Q: What does PET-OMat-S+D3(BJ) (machine-learned potential) give for Mo2S2TeSe (space group R3m) (1 + 1 superlattice)?
A: The formation energy from the elements is -0.71 eV atom⁻¹.

Task: estimate the DFT-LDA result for CoNi3Si8 (space group C2/m).
Answer: DOS within ~0.4 eV of E$_F$ 0.196 states/eV per atom

Q: What does SCAN give for a sheet of InGaTe2 (remark: doubtful)?
A: The ionization potential (IP) is 5.58 eV.

Task: estimate the PET-OMat-S (machine-learned potential) result for trigonal Mn$_2$CuCoSnGe (space group P3m1, #156) (superlattice period 2 + 2).
Answer: G$_{VRH}$ 28.34 GPa, modulus of elasticity (Hill average) 77.25 GPa, polycrystalline Poisson's ratio ν (Hill average) 0.363, longitudinal wave velocity of the polycrystalline aggregate 3.993 km s⁻¹, aggregate shear-wave velocity V$_S$ 1.852 km s⁻¹ and θ$_D$ from the mean sound velocity 256.5 K

Task: estimate the vdW-DF-C09 result for monoclinic CoNiGeSi (space group Pm, #6).
Answer: calculated band gap 0.00 eV

Task: estimate the DFT (PBEsol) result for monoclinic InAlGaN$_2$Sb (space group Cm, #8) (superlattice period 2 + 2).
Answer: crystal density 5.980 g/cm^3, mean nearest-neighbor separation 2.142 angstrom, unit-cell edge length a 6.112 angstrom, b-axis lattice constant 12.12 angstrom, length of lattice vector c 10.85 angstrom and conventional unit cell angle β 92.48 °

Task: estimate the HSE06 hybrid DFT result for 2H delafossite CuAlO$_2$.
Answer: calculated band gap 3.56 eV

Q: What does DFT (PBEsol) give for AlInGa4P6 (space group P3m1) (superlattice period 2 + 2)?
A: The hole effective mass (harmonic mean over directions) is 0.323 m0.

Experimentally, SiSe2 (Ibam) has a volume of 28.28 Å³/atom (diffraction).
Q: What does DFT (PBEsol) give for tetragonal SiSe$_2$ (space group I-42d, #122)?
A: The atomic volume is 25.5 Å^3/atom.

Q: What does MACE-MPA-0 (machine-learned potential) give for WMoP2SbAs (space group Pm) (superlattice period 2 + 2)?
A: The G$_{VRH}$ is 68.60 GPa, the modulus of elasticity (Hill average) is 176.0 GPa, the polycrystalline Poisson's ratio ν (Hill average) is 0.283, the longitudinal wave velocity of the polycrystalline aggregate is 5.094 km s⁻¹, the aggregate shear-wave velocity V$_S$ is 2.802 km s⁻¹ and the θ$_D$ from the mean sound velocity is 361.2 K.

Task: estimate the r2SCAN+rVV10 result for hexagonal Co$_3$Si$_2$ (space group P-6m2, #187).
Answer: total magnetic moment per atom 0.48 μ_B/atom

Task: estimate the revPBE+D3 result for a 2D form of PbI$_2$ (bilayer, 0° twist, I over deeper-lying I).
Answer: interlayer binding energy E$_b$ of the two sheets 0.199 J/m2

Task: estimate the DFT (PBE) result for trigonal Mg$_2$Pt$_2$TlHgSi$_2$ (space group P3m1, #156) (superlattice period 3 + 3).
Answer: crystal density 8.969 g/cm^3, mean nearest-neighbor separation 2.677 angstrom, unit-cell edge length a 4.204 angstrom, length of lattice vector c 32.66 angstrom, average distance from Hg to its 11 nearest neighbors 2.960 angstrom and average distance from Tl to its 11 nearest neighbors 3.427 angstrom

Task: estimate the PBE+D3(BJ) result for a 2D form of BiSbSeTe$_2$ (bilayer, one layer rotated by 180°, Te directly above Se).
Answer: unit-cell edge length a 4.218 angstrom, mean nearest-neighbor separation 2.975 angstrom, separation of the outermost nuclei along the surface normal 18.35 angstrom and centre-to-centre interlayer spacing 10.99 angstrom

Q: What does r2SCAN meta-GGA give for orthorhombic HfZr$_3$C$_2$N$_2$ (space group Pmm2, #25) (superlattice period 2 + 2)?
A: The atomic volume is 12.4 Å^3/atom.

Q: What does rVV10 give for a 2D form of WSeTe (bilayer, one layer rotated by 180°, Se directly above W)?
A: The interlayer binding energy E$_b$ of the two sheets is 0.450 J/m2.